Compound, Symmetry, System, Functional, Result, experiment
MgZnC, P42/mmc, -, r²SCAN, median ħω of optical transitions 4.147 eV; E − E(F4̄3m ordering) 79.68 meV per atom, -
ZnSe, R3m, -, SevenNet-0 (machine-learned potential), mean atomic volume 23.7 A^3/atom, ZnSe (F-43m): volume 22.76 Å³/atom (diffraction)
C₁₈H₁₄O₂Se₂, P1̄, -1.5% biaxial strain in the (010) plane, r2SCAN+D3(BJ), unit-cell parameter a 3.805 angstrom; lattice parameter b 10.10 angstrom; length of lattice vector c 10.63 angstrom; density 1.868 g/cm³; ⟨dNN⟩ 1.174 angstrom; minimum first-shell coordination distance d_min of C 1.083 angstrom, -
PdIn2, I4/mcm, -, r²SCAN, mean atomic volume 20.5 A^3/atom, -